- monoclinic RuO2 (C2/m): vdW-DF-cx D(E) averaged from about 0.2 eV below to about 0.2 eV above E_F 0.544 states/eV per atom
- HfPdCu (I4mm), (110) surface, 11.9 Å film: r2SCAN D(E) averaged from about 0.2 eV below to about 0.2 eV above E_F 0.485 states/eV per atom
- triclinic In3B2As4Sb (P1), Ge-on-As substitution (GeAs) (site 2 of 4), 1 in 16: HSE06 theoretical max. energy gap near E_F 0.280 eV, theoretical HOMO-LUMO energy gap ΔE_HL 0.000 eV
- U2CrN3 (Immm), (010) surface, 7.4 Å film: r2SCAN (remark: doubtful) E_vac − E_F 2.71 eV
- cubic Cr6RuPd (Pm-3): PBEsol theoretical band gap 0.00 eV
- Sr2Pd2Bi3, (100) film, about 11 Å thick (on the ordered crystal's own axes), with P for the outermost Bi: HSE06 (remark: doubtful) E_vac − E_F 2.97 eV
- tetragonal Mo2RuCu (P4mm), Mn-on-Mo substitution (MnMo) (next to 2 Cu, 8 Mo and 4 Ru), 1 in 16: PBEsol D(E) averaged from about 0.4 eV below to about 0.4 eV above E_F 1.003 states/eV per atom, DOS spin polarization near E_F 2.88 %, total spin moment per cell 2.121 μB, max. atomic spin moment m_s 2.513 μB
- monoclinic AuIn (P21/m), neutral In vacancy (VIn), 24-atom cell: r2SCAN D(E) averaged from about 0.4 eV below to about 0.4 eV above E_F 0.315 states/eV per atom
- rhombohedral MgRhF6 (R-3), Bi-on-Rh substitution (BiRh), 1 in 4: HSEsol (remark: doubtful) theoretical HOMO-LUMO energy gap ΔE_HL 1.329 eV, total spin moment per cell 2.001 μB
- PtNi2Cu3 (Pm): r2SCAN average volume per atom 11.9 Å3/atom
- Ti3WRu2, film with its surfaces parallel to the (110) planes, about 9 Å thick: HSEsol theoretical band gap 0.00 eV
- tetragonal Sr3AlO4F (I4/mcm), Ca-on-Sr substitution (CaSr) (10-fold site), 1 in 12: r2SCAN theoretical max. energy gap near E_F 4.962 eV, theoretical HOMO-LUMO energy gap ΔE_HL 4.962 eV
- orthorhombic YCuO3 (100) surface (Pnma), 6.2 Å film: HSE12 E_vac − E_VBM 7.18 eV
- trigonal AgAuPdSn (11-20) surface (P3m1), 4.6 Å film: HSE03 E_vac − E_F 4.62 eV
- tetragonal ZrTaIr2 (P4/mmm), neutral Ir antisite on the Zr site (IrZr), 32-atom cell: r2SCAN D(E) averaged from about 0.4 eV below to about 0.4 eV above E_F 0.712 states/eV per atom
- trigonal Pt2Ag (10-11) surface (P-3m1), 13.6 Å film: optB88-vdW E_vac − E_F 5.44 eV
- tetragonal V3Mo2Ru (110) surface (P4/mmm), 6.4 Å film: r2SCAN E_vac − E_F 4.75 eV
- triclinic PtSi4P4 (P1): SevenNet-l3i5 (machine-learned potential) K_0 103 GPa
- tetragonal VRh2Ga (P4/mmm), Cu-on-Rh substitution (Cu_Rh), 1 in 16: rev-vdW-DF2 (remark: doubtful: it includes the strain energy of another functional's geometry) substitution energy 1.05 eV
- rhombohedral CoPt2Ni (11-20) surface (R-3m), 12.0 Å film: HSE06 D(E) averaged from about 0.2 eV below to about 0.2 eV above E_F 0.250 states/eV per atom, DOS spin polarization near E_F -13.36 %, max. atomic spin moment m_s 2.460 μB
- monoclinic Zr3Se4 (C2/m): PET-MAD-S 1.6 (machine-learned potential) (remark: without LO-TO splitting) highest optical phonon frequency at Γ 257 cm^-1
- rhombohedral MgS2C2O6F6 (R-3): HSE06+D3 theoretical band gap 9.06 eV
- baddeleyite (ZrO2), Ru-on-Zr substitution (RuZr), 12.5% Ru: HSE06 theoretical max. energy gap near E_F 2.143 eV, theoretical HOMO-LUMO energy gap ΔE_HL 2.143 eV, total spin moment per cell 2 μB, max. atomic spin moment m_s 1.283 μB; vs lab value: undoped ZrO2 (P21/c): band gap 5.5 eV
- tetragonal perovskite BaTiO3, Sr-on-Ba substitution (SrBa), 25% Sr: SCAN+rVV10 theoretical max. energy gap near E_F 2.298 eV, theoretical HOMO-LUMO energy gap ΔE_HL 2.298 eV; vs lab value: undoped BaTiO3 (tetragonal, P4mm): band gap 3.2 eV (approximate)
- cubic V3Mo (Fm-3m), neutral Mo vacancy (Vac_Mo), 32-atom cell, V-rich: r2SCAN+D3(BJ)+SOC ΔE_f 3.48 eV
- cubic Ra2SrPtO6 (Fm-3m): HSE06 (remark: doubtful: it includes the strain energy of another functional's geometry) E_f -1.71 eV per atom
- Ta8Pb (I4/mmm): r2SCAN average volume per atom 18.7 Å3/atom
- MnFeAl2, film with its surfaces parallel to the (110) planes, about 8 Å thick, with Ru for the outermost Fe: HSE06 theoretical band gap 0.00 eV
- orthorhombic CsAuS (Cmcm): HSE06 theoretical direct gap E_g,dir 2.930 eV
- orthorhombic Ir5Rh4 (001) surface (Immm), 11.4 Å film: r2SCAN γ_surf 3.05 J/m^2
- cubic VAl12 (001) surface (Im-3), 7.5 Å film: PBEsol (remark: doubtful) D(E) averaged from about 0.2 eV below to about 0.2 eV above E_F 0.486 states/eV per atom
- La5Pt2Sn (Fmmm), neutral La-on-Pt antisite (site 1 of 2), 32-atom cell: r2SCAN D(E) averaged from about 0.4 eV below to about 0.4 eV above E_F 0.968 states/eV per atom